Calculated properties

LDA against the same mixture predicts that tetragonal Rb$_{2}$CaH$_{4}$ (I4/mmm, tetragonal) (compare: mixture) has a LDA decomposition energy (compound minus competing-phase mixture) of 30 meV atom⁻¹. AFQMC on the volume (with the RPA's size correction and r2SCAN's curve) gives double perovskite LiBa$_{2}$IO$_{6}$ a V$_{AFQMC}$ of 13.54 Å³/atom and a B$_{AFQMC}$ of 94 GPa. HSE06 gives trigonal Na$_{3}$BrCl$_{2}$ (P$\bar{3}$m1, trigonal) a cell volume per atom of 24 Å³/atom. r2SCAN predicts that WC (R-3m) has a ΔE$_{f}$ of -0.1 eV/atom. When WC (P-6m2) is measured, the formation enthalpy is -38 kJ/mol (298 K). r2SCAN+rVV10 predicts that tetragonal Tl$_{2}$GdInTe$_{4}$ (I$\bar{4}$2m, tetragonal) (remark: the magnetic order is undecided) has a net magnetic moment μ of 0.9 Bohr magnetons per atom. HSE06 gives RbAsF6 (R-3) a computed smallest direct gap of 8.18 eV, a crystallographic density D$_{x}$ of 3.47 g/cc and an E$_{compound}$ − E$_{competing}$ phases of -249 meV atom⁻¹. HSEsol gives Al2Se3 (P21) a cell volume per atom of 24 Å³/atom. Experiment gives Al2Se3 (Cc) a volume of 24.63 Å³/atom (diffraction). PBE gives cubic KNbN$_{2}$ (Fd$\bar{3}$m, cubic) a crystallographic density D$_{x}$ of 3.03 g/cc and an E$_{coh}$ of 5.32 eV/atom. r2SCAN+U gives rhombohedral FeV(BO$_{3}$)$_{2}$ (R$\bar{3}$, rhombohedral) a site magnetic moment (max.) of 4.05 μB, a spontaneous magnetization of 0.39 T and an energy by which FM order is favored over the best competing order of -65 meV per magnetic atom. r2SCAN+U predicts that monoclinic copper metavanadate (Pm, monoclinic) has a site magnetic moment (max.) of 0.62 μB, a spontaneous magnetization of 0.00 T and an energy by which FM order is favored over the best competing order of -52 meV per magnetic atom. As measured, CuV2O6 (triclinic, P-1) has an ordered moment of 0.7 μB (for Cu, 0 K, powder neutron diffraction with NMR extrapolation). r2SCAN+rVV10 gives cubic Sr$_{3}$PbTe$_{4}$ (Pm$\bar{3}$m, cubic) a cell volume per atom of 36 Å³/atom. PBE gives Sr2MnTaO6 (I4/m) a site magnetic moment (max.) of 3.11 μB, a spontaneous magnetization of 0.00 T and an energy by which FM order is favored over the best competing order of -14 meV per magnetic atom. r2SCAN+rVV10 gives orthorhombic silver copper sulfide (Cmcm, orthorhombic) a modulus of rigidity of 17 GPa and a Young's modulus E of 47 GPa. r2SCAN predicts that cubic Ca$_{3}$Co$_{4}$Ge$_{4}$ (I$\bar{4}$3m, cubic) has a cell volume per atom of 17 Å³/atom. r2SCAN+U predicts that trigonal RbCrF$_{3}$ (P3$_{1}$21, trigonal) has a ΔE$_{f}$ of -2.9 eV/atom. r2SCAN predicts that hexagonal magnesium cyanamide (P6$_{3}$/mmc, hexagonal) has a modulus of rigidity of 30 GPa and a Young's modulus E of 83 GPa.